crystal, space group, case, theory, remark, result, lab value
WSiC₂, P3m1, -, LAK, -, density of states within about 0.4 eV of the Fermi energy 0.336 states/eV per atom, -
tetragonal perovskite lead titanate, -, +1.5% uniaxial strain along [110], MACE-MPA-0 (machine-learned potential), -, "strain energy 1.762 meV atom⁻¹; σ (uniaxial, tension positive) 2.614 GPa", -
Sn₂Si₄C₅Ge, P3m1, -1% biaxial strain in the (0001) plane, rev-vdW-DF2, -, unit-cell parameter a 3.141 Å; lattice constant c 19.23 Å; volumetric mass density 4.876 g/cm3; mean nearest-neighbour (NN) spacing 1.989 Å; shortest Sn nearest-neighbour distance 2.062 Å; largest Sn–ligand distance in the first coordination shell 2.283 Å, -
rutile tin dioxide, -, "+2.4% biaxial strain in the (110) plane, other dimensions held", SevenNet-l3i5 (machine-learned potential), without LO-TO splitting, top zone-centre optical mode 678 cm-1, unstrained SnO2 (P42/mnm): highest zone-centre phonon = 781 cm⁻¹ (Raman)